At the MACE-MPA-0 (machine-learned potential) level, ZrNi2Cu [P4/mmm] shows an atomic volume of 14.1 Å³ per atom.

At the r²SCAN level, orthorhombic WRuCoNi [Pmmm, #47] ((001) biaxial strain, ε = +1%) (remark: without LO-TO splitting) shows a maximum zone-center phonon frequency (no LO-TO splitting) of 265 cm^-1.

At the r2SCAN+rVV10 level, Hf3ZrSe8 [P-3m1] (at 1 GPa) shows an atomic volume of 24.6 Å³ per atom.

At the HISS level, V2MoCr [Fm-3m] shows a computed band-gap energy of 0.00 eV.

At the HSE level, trigonal K$_{3}$ClBr$_{2}$ [P$\bar{3}$m1, #164] shows an atomic volume of 35.3 Å³ per atom.

According to PET-MAD-S 1.6+D3(BJ) (machine-learned potential), coloradoite (mercury telluride) ((001) biaxial strain, ε = +1.2%) (remark: without LO-TO splitting) has a maximum zone-center phonon frequency (no LO-TO splitting) of 105 cm^-1. In the lab, HgTe (zinc blende, F-43m) shows a highest zone-centre phonon of 116 cm⁻¹ (film, 1.5 K, resonant Raman scattering).

At the r²SCAN level, tetragonal Ga$_{3}$AlP$_{4}$ [P$\bar{4}$m2, #115] ((001) biaxial strain, ε = -0.75%) shows an out-of-plane strain ε$_{⊥}$ for the (001) orientation of 0.668 %.

According to Stillinger-Weber (force field), Cd4HgS4Te [I-4m2] has a single-crystal elastic constant C44 of 36.44 GPa, a polycrystalline Poisson's ratio ν (Hill average) of 0.273, an aggregate compressional wave velocity V$_{P}$ of 4.195 km s⁻¹, a transverse elastic wave velocity in the polycrystal of 2.343 km s⁻¹ and a Debye temperature from elastic constants of 260.4 K.

At the r²SCAN level, tetragonal Ca$_{2}$AgZn [P4/mmm, #123] shows a room-temperature resistivity of 13.4 μΩ·cm.

At the GGA-PBEsol level, hexagonal lithium peroxide [P6$_{3}$/mmc, #194] (+1.6% biaxial (10$\bar{1}$0) strain at constant perpendicular cell length) shows a strain energy E$_{s}$ of 2.145 meV/atom and a mean biaxial stress (tension positive) of 2.783 GPa.

At the r²SCAN level, monoclinic CdMgZnSSe$_{2}$ [Cc, #9] (+1.5% axial strain in the [010] direction) shows a low-frequency dielectric constant of 8.5.

At the ωB97X level, trigonal MgHgZn$_{2}$Se$_{4}$ [P3m1, #156] (constrained to the MgHgZn$_{2}$S$_{4}$ lattice) shows a computed band-gap energy of 6.21 eV.